compound	space group	case	method	remark	result	observed
Ni7Al	I4/mmm	-	MS0	-	total magnetic moment per atom 0.54 μB per atom	-
TiGe	Cmmm, no. 65	fixed TiSi cell	GGA-PBEsol	doubtful	mean Fermi velocity ⟨v_F⟩ 4.397 10⁵ m/s	-
Ga2NSb	P3m1, no. 156	pressurized to 10 GPa	GGA-PBEsol	without LO-TO splitting	highest Γ-point phonon frequency 606 cm-1	-
C5FeO5	C2/c, no. 15	pressurized to 1.5 GPa	PET-OMat-S+D3(BJ) (machine-learned potential)	-	V/N 14.0 Å3/atom	C5FeO5 (C2/c) at ambient pressure: volume 16.01 Å³/atom (diffraction)